## Ga4As2O9 (Pmna, orthorhombic)
DFT-r2SCAN results
mean atomic volume: 12.1 Å^3/atom

## PaTh6La2S10 (C2/m, monoclinic)
DFT-r2SCAN results
mean atomic volume: 24.7 Å^3/atom

## Pt3NiW2 (Pma2, orthorhombic)
DFT-r2SCAN results
mean atomic volume: 14.5 Å^3/atom

## Ga5O6 (C2/m), no spin
DFT-r2SCAN results
mean atomic volume: 12.3 Å^3/atom

## TiCrO4 (Cmmm, orthorhombic)
DFT-r2SCAN results
mean atomic volume: 10.0 Å^3/atom

## IrY3Te2 (C2/m, monoclinic)
DFT-r2SCAN results
mean atomic volume: 28.0 Å^3/atom

## hexagonal NbB2
DFT-r2SCAN results
mean atomic volume: 9.2 Å^3/atom

## KGa3O5 (P212121)
DFT-r2SCAN results
mean atomic volume: 14.5 Å^3/atom

## B14As3P11 (C2, monoclinic)
r2SCAN+rVV10 results
mean atomic volume: 12.0 Å^3/atom

## (As4SeS2)(As4S3)2 (P-1)
r2SCAN+rVV10 results
mean atomic volume: 26.9 Å^3/atom

## Fe13Cu2Si4 (Cmcm)
DFT-r2SCAN results
mean atomic volume: 11.4 Å^3/atom

## Ta2In2SrBa3O12 (Pn-3m, cubic)
DFT-r2SCAN results
mean atomic volume: 14.2 Å^3/atom

## Hg26SiCS26 (R3m, rhombohedral)
HSEsol results
mean atomic volume: 24.4 Å^3/atom

## Mo5Ba4TlO20 (I-4, tetragonal), spin polarisation off
r2SCAN+U results
mean atomic volume: 16.3 Å^3/atom

## AlPd2Li (I4/mmm, tetragonal)
DFT-r2SCAN results
mean atomic volume: 13.4 Å^3/atom

## RhAg7C32N24 (P1, triclinic)
r2SCAN+D4 results
mean atomic volume: 15.2 Å^3/atom

## K15Sc7Ir8O30 (C2/m)
DFT-HSE06 results
mean atomic volume: 13.2 Å^3/atom

## La3KGeTe3 (I4132, cubic)
r2SCAN+rVV10 results
mean atomic volume: 34.8 Å^3/atom

## GeMoO4 (Cmmm, orthorhombic)
r2SCAN+U results
mean atomic volume: 10.4 Å^3/atom

## LiThB4C4 (P4/mnc)
DFT-r2SCAN results
mean atomic volume: 10.5 Å^3/atom

## Hg4Y3Na2K (P4/nmm, tetragonal)
r2SCAN+rVV10 results
mean atomic volume: 31.6 Å^3/atom

## SnZn11Te8Se4 (P1, triclinic)
r2SCAN+rVV10 results
mean atomic volume: 26.9 Å^3/atom

## Hf4Si5Se (Cmcm)
DFT-r2SCAN results
mean atomic volume: 17.1 Å^3/atom

## AlNaO2 (I-42d, tetragonal)
DFT-r2SCAN results
mean atomic volume: 12.1 Å^3/atom

## Ta2SnN (P-3m1)
DFT-r2SCAN results
mean atomic volume: 16.6 Å^3/atom

## BiCsF6 (R-3, rhombohedral)
DFT-r2SCAN results
mean atomic volume: 18.8 Å^3/atom
observed: volume 18.78 Å³/atom (diffraction)

## LiLaTiO4 (P4/nmm)
DFT-r2SCAN results
mean atomic volume: 12.3 Å^3/atom
observed: volume 12.28 Å³/atom (diffraction)

## Ta2Mn2Cu3O12 (Pn-3, cubic)
r2SCAN+U results
mean atomic volume: 10.4 Å^3/atom

## TaAlO4 (I41md, tetragonal)
DFT-r2SCAN results
mean atomic volume: 10.3 Å^3/atom
observed: TaAlO4 (C2/m): volume 11.73 Å³/atom (diffraction)

## CaMgTe2 (I-42d)
r2SCAN+rVV10 results
mean atomic volume: 38.1 Å^3/atom

## Cd3Sb2O6 (Pbam)
DFT-r2SCAN results
mean atomic volume: 19.3 Å^3/atom

## InKO2 (R-3m, rhombohedral)
r2SCAN+rVV10 results
mean atomic volume: 14.3 Å^3/atom